Simulation summary

According to PBE, trigonal ordered Si0.5Ge0.25Sn0.25 [P3m1, #156] (at a pressure of 4 GPa) (remark: without LO-TO splitting) has a highest Γ-point phonon frequency of 460 cm-1.
According to PBE, delta-Al3Pd2 has an E_f of -0.76 eV atom⁻¹.
According to PBEsol, Ru2PbSi [P21] (on the lattice of Ru2GeSi) has an average distance from each atom to its closest neighbor of 2.407 angstrom and an average nearest-neighbor distance at the 13-coordinate Pb site of 2.757 angstrom.
According to PBE, CrMn2Fe3Ge2 [R3m] has an E_f of -0.09 eV atom⁻¹.
At the PBEsol level, anhydrite (calcium sulfate) [Cmcm, #63] (under biaxial strain of -1.6% in the (001) plane) (remark: without LO-TO splitting) shows a highest Γ-point phonon frequency of 1117 cm-1. Experimentally, unstrained CaSO4 (Cmcm) has a highest zone-centre phonon of 1160 cm⁻¹ (Raman).
According to GLLB-SC, Li2ZnSnSe4 [I-4] has a m_e* of 0.32 m0.
According to LDA, willemite-II silicon nitride has a mean atomic volume of 9.4 Å³/atom. Measurements on Si3N4 (P63/m) find a volume of 10.40 Å³/atom (295 K, diffraction).
According to PBE, orthorhombic BAlNSb [Pmc21, #26] (remark: without LO-TO splitting) has a highest Γ-point phonon frequency of 962 cm-1.
At the GFN1-xTB (tight binding) level, moissanite-6H (silicon carbide) (under biaxial strain of +1.2% in the (11-20) plane) shows a m_e* of 0.60 m0. When unstrained SiC (6H, P63mc) is measured, the electron mass is 0.69 m_e.
At the rSCAN level, monoclinic Zr3TiO6S2 [Pm, #6] (remark: doubtful: it includes the strain energy of another functional's geometry) shows an E_f of -3.08 eV atom⁻¹.
According to PET-OMat-S (machine-learned potential), cubic gadolinium nitride [Fm-3m, #225] (under biaxial strain of +0.5% in the (110) plane) (remark: without LO-TO splitting) has a highest Γ-point phonon frequency of 76 cm-1.
According to revTPSS, Ca2ZrTiO6 [P4mm] has a calculated E_gap of 3.19 eV.